[HSE06+D3] orthorhombic SiSe2 (Ibam, orthorhombic): calculated electronic band gap = 2.5 eV [experiment: SiSe2 (phase not stated): band gap = 2.4 eV]
[r²SCAN+rVV10] orthorhombic BaYCuSe3 (Cmcm, orthorhombic): E_form = -1.9 eV/atom
[HSE06+D3] Li2ZrI6 (R-3): calculated minimum direct band gap = 2.55 eV, calculated fundamental gap including spin–orbit effects = 2.07 eV, density ρ = 5.08 g/cc, E_compound − E_competing phases = -25 meV atom⁻¹
[r2SCAN] MnP-type PtGe (Pnma), (011) surface: E_ads(H) from r2SCAN = -0.25 eV, E_ads(O) from r2SCAN = 1.16 eV, r2SCAN-calculated ΔΔE_ads(H − O) = -1.40 eV
[r2SCAN] SrCa7Zn8O16 (Cm), (111) surface: γ_surf = 1.1 J/m²
[r2SCAN] orthorhombic Sc4Ni2In5 (Pbam, orthorhombic): density ρ = 6.55 g/cc, cohesive energy of the solid = 3.92 eV/atom, total density of states (TDOS) at E_F = 0.56 per eV per atom
[r2SCAN] 4Hb-TaS2: shear modulus μ = 26 GPa, E = 64 GPa
[r²SCANh] defect chalcopyrite ZnAl2Se4: cell volume per atom = 24 A^3/atom [experiment: volume = 23.58 Å³/atom (diffraction)]
[r2SCAN] TbMnO3 (P63cm), interstitial O (remark: 4f moments left out): binding energy for single-O insertion = 0.53 eV, ΔV on adding one O atom = 2.7 Å³, change in the cell's net magnetic moment due to a single oxygen interstitial = -2 μB
[r2SCAN] cubic Hf3TaN (Pm-3m, cubic): shear modulus μ = 102 GPa, E = 257 GPa
[r2SCAN] tetragonal Nb2Pt (P4_2/mnm, tetragonal), dilute Cu solute: dilute heat of solution of Cu = -0.05 eV, solution energy of Cu at the solubility limit = -0.05 eV, misfit volume of Cu = -3.2 Å³, ΔH_sol(saturation) − ΔH_sol(elemental reference) = 0.00 eV
[r2SCAN] monoclinic MnRuAs2 (P2_1/m, monoclinic): shear modulus μ = 65 GPa, E = 161 GPa
[r2SCAN] orthorhombic Ca2AgAu2 (Immm, orthorhombic), (112)-oriented surface: γ_surf = 0.7 J/m²
[r2SCAN] cubic NbNi2 (Fd-3m, cubic), (111)-oriented surface: γ_surf = 2.5 J/m²
[r2SCAN] monoclinic ordered ZnGe0.5Si0.5N2 (P2_1, monoclinic), (101)-oriented surface: γ_surf = 1.9 J/m²
[r2SCAN] hexagonal HoY3 (P6_3/mmc, hexagonal), (30-31)-oriented surface: electron work function = 3.2 eV
[r2SCAN] tetragonal InGaTe (I4_1md, tetragonal): cell volume per atom = 33 A^3/atom
[r²SCAN+rVV10] monoclinic ordered Mg0.6Hg0.4Se (C2, monoclinic): net magnetization = 0.0 Bohr magnetons per atom
[PBEsol] tetragonal Ni2Be (I4/mmm, tetragonal): shear modulus μ = 104 GPa, E = 268 GPa
[r²SCAN+rVV10] monoclinic CsGaP (P2_1/c, monoclinic): E_form = -0.4 eV/atom
[r2SCAN] triclinic Cu9Si2O8(NO3) (P1, triclinic), (101)-oriented surface: γ_surf = 0.4 J/m²
[r2SCAN] Y2ZnSe4 (Fd-3m): shear modulus μ = 26 GPa, E = 68 GPa
[G0W0 from r²SCAN] cubic Cs3SbSe3 (P2_13, cubic): calculated G0W0 band gap = 4.01 eV
[r2SCAN] orthorhombic ScPd12B6 (Cmc2_1, orthorhombic) (remark: with most of the surface rearranged): degree of elongation of the equilibrium particle shape = 1.05, flatness of the Wulff polyhedron = 1.015, area fraction of the dominant facet family in the Wulff shape = 23 %, Wulff-shape surface energy Σγ_hkl A_hkl/ΣA_hkl = 1.41 J/m², formation energy of a 5 nm nanoparticle = -0.113 eV/atom, ECS sphericity = 0.96